Formula; Symmetry; Case; measured; Functional; Remark; Result
WTiMo2Se7S; P1; middle pair; -; r2SCAN; doubtful: it includes the strain energy of another functional's geometry; interaction energy of the pair (negative for attraction) 0.068 eV
tetragonal YRhBC; P4/nmm, No. 129; N substituting for C, 1/8 substitution; -; SevenNet-0 (machine-learned potential); -; substitution energy -2.10 eV
orthorhombic Mg2Ir3Zn3; Amm2, No. 38; Ag substituting for Ir (site 2 of 2), 1/9 substitution; -; vdW-DF; -; density of states within about 0.4 eV of the Fermi level 0.356 states/eV per atom
tetragonal Co3Zn; P4/mmm, No. 123; -; -; PBEsol+DMFT; -; "largest lasting moment of a d shell in the paramagnet 0.749 μB; largest instantaneous moment of a d shell 1.601 μB"
monoclinic BaMgAg2In2; C2/m, No. 12; -; -; r2SCAN-L; -; density of states within about 0.4 eV of the Fermi level 0.507 states/eV per atom
cubic BAs; F-43m; Cl substituting for As, 1 in 27; undoped BAs (zincblende, F-43m): band gap = 1.83 eV (single crystal, UV-Vis transmission); SCAN+rVV10; -; "theoretical widest gap near the Fermi level 0.571 eV; theoretical gap between filled and empty levels 0.000 eV"
tetragonal PdTl2; I4/mcm, No. 140; Pt substituting for Pd, 1/8 substitution; -; HSE06; -; substitution energy 0.30 eV
monoclinic La4H11F; Cm, No. 8; -; -; HSE06; -; formation energy -0.96 eV per atom
C15 LaAl2; -; In substituting for Al, 1/16 substitution; -; r2SCAN; -; density of states within about 0.4 eV of the Fermi level 0.549 states/eV per atom
cubic Li2O; Fm-3m, No. 225; -; formation enthalpy = -142.6 kcal/mol (anti-fluorite, 298 K); PBEsol+D3(BJ); doubtful: it includes the strain energy of another functional's geometry; formation energy -2.01 eV per atom
cubic ErAu2In; Fm-3m, No. 225; neutral In vacancy, periodic cell with 32 atoms; -; PBEsol; -; "mean outward shift of the defect site's first shell of neighbours 0.012 Å; largest shift of a host atom 0.042 Å"
orthorhombic CaPdCd; Pnma, No. 62; (001) slab, 8.4 Å thick film; -; HSEsol; -; work function 2.90 eV
Cs2MoOCl5; I4mm; (100) surface, 10.7 Å film; -; LDA; -; magnetic moment 0.11 μB per atom
rhombohedral Ba2CaAu; R3m, No. 160; -; -; r2SCAN; -; "lattice constant a 4.511 Å; lattice constant c 32.62 Å"
rhombohedral SiP; R3m, No. 160; sheet, 4L; -; r2SCAN+D3(BJ); -; electron effective mass 0.25 electron masses
Co2Ga3; P-3m1; -; -; HSE06; -; bulk modulus 159 GPa
Co2V2O7; C2/m; (010) surface, 8.5 Å film; -; MACE-MPA-0 (machine-learned potential); -; surface energy 0.59 J/m²
monoclinic MnAu8Cu2; C2/m, No. 12; -; -; PET-OMat-S (machine-learned potential); without LO-TO splitting; highest zone-center phonon 174 cm⁻¹
FePt4Pd; P4/mmm; -; -; r2SCAN; doubtful; lowest optical phonon at the zone centre (negative if imaginary) 52.14 cm⁻¹
BaMgIn3; -; (100) film, approximately 7 Å thick, with Tl on the outermost In sites; -; PBEsol; -; density of states within about 0.2 eV of the Fermi level 0.744 states/eV per atom
tetragonal CaTa2Ru3; P4/mmm, No. 123; -; -; r2SCAN; -; volume 17.2 Å³ per atom
Sc2InN3; Pmmn; (010) surface, 6.8 Å film; -; HSE06; -; theoretical band gap 2.21 eV
Nb2GaC MAX phase; P63/mmc; Ge substituting for C, 1 in 8; -; PET-MAD-S 1.6 (machine-learned potential); -; substitution energy 3.78 eV
rhombohedral Ba2MgAu; R3m, No. 160; -; -; HSE06; -; "density of states within about 0.2 eV of the Fermi level 0.738 states/eV per atom; mean Fermi velocity 4.401 10⁵ m/s"